First-principles data

According to PET-OMat-S (machine-learned potential), Cu1 P1 Pd1 (#189) has a ΔH_f of -0.2 eV atom⁻¹.
At the GW (G0W0 from PBE) level, PbSiP2 (R3m) shows a calculated min. direct gap of 1.720 eV.
In the lab, MgGeN2 (Pna21) shows a band gap of 4.28 eV (film, optical transmittance). According to GW (G0W0 from PBE), MgGeN₂ (magnesium germanium nitride) (#160) has a calculated min. direct gap of 1.081 eV.
At the MACE-MPA-0 (machine-learned potential) level, NbO₂ (niobium dioxide) (#88) (+0.75% biaxial strain in the (001) plane) shows a strain energy per atom of 1.071 meV/atom and an average of the two in-plane principal stresses (tension taken as positive) of 1.891 GPa.
According to DFT (PBEsol), Ga1 Mg1 O4 Sc1 (#160) has a ΔH_f of -2.8 eV atom⁻¹.
At the DFT (r2SCAN) level, Nb1 O4 Sb1 (#2) shows a ΔH_f of -2.3 eV atom⁻¹.
At the DFT (PBEsol) level, KFeTe2 (C2/c) shows a magnetization M of 0.0 μB per atom.
As measured, unstrained BaS (rock salt, Fm-3m) has a band gap of 3.8 eV. At the DFT (r2SCAN) level, B1 barium sulfide (+2% uniaxial strain along [001]) shows a calculated E_gap of 2.5 eV.